spinel cadmium gallate (Fd3̄m)
functional: optB88-vdW
volume per atom: 11.8 Å³/atom

Ti₃ZrO₈ (Cmmm), -0.8% biaxial strain in the (010) plane
functional: PBE
volume per atom: 11.1 Å³/atom

Ag₂Pt₃Ru₅ (Cmmm), -1.5% uniaxial strain along [100]
functional: PBE
volume per atom: 15.0 Å³/atom

OsMg₂H₆ (Fm3̄m), -1% biaxial strain in the (111) plane
functional: PW91
volume per atom: 8.1 Å³/atom

Cu₃PdMn₂O₆ (C2)
functional: PBE+U
volume per atom: 11.8 Å³/atom

cubic potassium hexachlorohafnate
functional: r2SCAN
volume per atom: 27.6 Å³/atom

lead titanate (I4/mcm)
functional: PBEsol
volume per atom: 12.1 Å³/atom
experimental value: PbTiO3 (P4mm): volume = 12.62 Å³/atom (298 K, diffraction)

AsNbSe₄ (Cmmm)
functional: r2SCAN
volume per atom: 24.7 Å³/atom